Computed values

MnS (P63/mmc)
functional: GGA-PBE
largest local spin magnetic moment μ_spin: 3.819 μ_B
experimental value: MnS (α, Fm-3m): ordered moment 5 μB (for Mn, 4.2 K)

Al3InP4 (P-43m), -0.5% uniaxial strain along [001]
functional: PET-OMAD-S (machine-learned potential)
volume: 21.5 Å3/atom

Ga2AlN3 (P63mc)
functional: HSE06@PBE
theoretical VBM–CBM gap: 3.59 eV
experimental value: Ga2AlN3 (alloy, P63mc): band gap 4.09 eV (film, photoluminescence peak)

BaAl4 (I4/mmm)
functional: optB86b-vdW
mean density of states in a window of roughly ±0.2 eV centred on EF: 0.264 states/eV per atom

CsZnAs3O6 (R3)
functional: PBE0@PBE
theoretical VBM–CBM gap: 5.02 eV

Fe3PtB4 (Pm)
functional: GGA-PBEsol
average Pt-site bond length (7 nearest neighbors): 2.267 Å

CaMn2PAs (P3m1), at 4 GPa
functional: r2SCAN meta-GGA
mean density of states in a window of roughly ±0.2 eV centred on EF: 0.188 states/eV per atom
largest local spin magnetic moment μ_spin: 3.783 μ_B

K2AuBiI6 (Fm-3m)
functional: GGA-PBEsol
D_calc: 4.960 g/cc
average nearest-neighbor distance: 3.162 Å
lattice constant a: 11.86 Å
average Au-site bond length (6 nearest neighbors): 2.884 Å

Ca3WO6 (R-3), -2% biaxial strain in the (0001) plane
functional: GGA-PBEsol
E_strain: 6.769 meV per atom
average in-plane normal stress (+ tensile, − compressive): -3.701 GPa

NbWS3Se (C2/m), -1.5% biaxial strain in the (100) plane
functional: GFN1-xTB (tight binding)
remark: doubtful: the cells may differ in a second way, such as a distortion that only some of them made, so their differences needn't come from the stated change
mean density of states in a window of roughly ±0.4 eV centred on EF: 0.533 states/eV per atom
E_strain: 3.222 meV per atom

Al2TaNbO8 (P2)
functional: r2SCAN meta-GGA
volume: 10.0 Å3/atom

SnPt2S2Te3Se, freestanding sheet, -1.2% uniaxial strain along a shortest lattice vector
functional: vdW-DF-cx
remark: doubtful
electron affinity χ: 4.27 eV

VSnS4, freestanding sheet, +2% biaxial strain in its plane
functional: LDA (VWN)
net magnetic moment μ: 0.10 Bohr magnetons per atom

Hg2ZnTe3 (C2)
functional: PET-OMat-S (machine-learned potential)
volume: 31.8 Å3/atom

brookite (TiO2), -1.2% biaxial strain in the (001) plane
functional: DFT-LDA
E_strain: 2.946 meV per atom
average in-plane normal stress (+ tensile, − compressive): -3.791 GPa

GaAlN2 (P3m1), P3m1 order with 33% unlike pairs
functional: GGA-PBEsol
volume: 10.9 Å3/atom

WMoSe4, sheet
functional: SCAN
theoretical VBM–CBM gap: 1.56 eV

Ca2Cl3Br (P3m1)
functional: HSE06@PBE
theoretical VBM–CBM gap: 6.53 eV

HfZrN2 (P4/nmm), +1% biaxial strain in the (001) plane
functional: GGA-PBE
lattice constant a: 3.259 Å
cell length c: 9.102 Å
D_calc: 10.23 g/cc
average nearest-neighbor distance: 2.254 Å
minimum distance from Hf to its nearest neighbors: 2.232 Å
largest Hf–ligand distance in the first coordination shell: 2.305 Å

rock-salt GeTe
functional: PET-MAD-S 1.6 (machine-learned potential)
longitudinal wave speed cL in a polycrystal: 3.986 km/s
polycrystalline transverse sound velocity: 2.450 km/s
ΘD (elastic): 269.5 K
experimental value: GeTe (R3m): transverse speed of sound 1.8 km/s (polycrystal, resonant ultrasound spectroscopy); GeTe (rhombohedral, R3m): longitudinal speed of sound 3.384 km/s (ceramic, 300 K, ultrasonic flaw detector), Debye temperature 215.3 K (ceramic, 300 K, from elastic constants, derived from ultrasonic sound velocities)

NiSi (Pmmn), +1.2% uniaxial strain along [010]
functional: PET-OMat-S (machine-learned potential)
volume: 11.6 Å3/atom
experimental value: unstrained NiSi (Pnma): volume 12.10 Å³/atom (diffraction)

Fe7Co (C2/m)
functional: MACE-MPA-0 (machine-learned potential)
E_form: -0.01 eV per atom

Ga5P2As3 (Imm2), -2% uniaxial strain along [010]
functional: GFN1-xTB (tight binding)
volume: 23.1 Å3/atom

CaSc2SnO6 (R-3)
functional: RPBE
electron effective mass m*: 0.73 m₀

W4MoN5 (P-6m2), -2% biaxial strain in the (0001) plane
functional: SevenNet-0 (machine-learned potential)
E_strain: 21.58 meV per atom
average in-plane normal stress (+ tensile, − compressive): -17.50 GPa

YBiV2O8 (I-4)
functional: GGA-PBEsol
direction-averaged hole mass mh (harmonic mean): 1.470 m₀

Rb2PtH6 (Fm-3m), on the lattice of Cs2PtH6
functional: GGA-PBEsol
theoretical VBM–CBM gap: 4.05 eV

WMo2S6, freestanding sheet, +0.8% biaxial strain in its plane
functional: rev-vdW-DF2
electron affinity χ: 4.25 eV

BiSbTe3, freestanding sheet, +1.5% biaxial strain in its plane
functional: GGA-PBEsol
average nearest-neighbor distance: 3.036 Å
thickness excluding van der Waals radii: 7.347 Å
minimum distance from Bi to its nearest neighbors: 3.057 Å
largest Bi–ligand distance in the first coordination shell: 3.217 Å

Sb2SeTe2 (C2/m), +1.5% biaxial strain in the (001) plane
functional: PET-OMAD-S+D3(BJ) (machine-learned potential)
E_strain: 1.461 meV per atom
average in-plane normal stress (+ tensile, − compressive): 0.501 GPa

BaAs2 (P6/mmm)
functional: GGA-PBE
mean density of states in a window of roughly ±0.2 eV centred on EF: 0.526 states/eV per atom

CuYCl4 (P2/m)
functional: PET-OMAD-S+D3(BJ) (machine-learned potential)
lowest optical-branch frequency at the BZ center (negative for an imaginary mode): -65.72 cm-1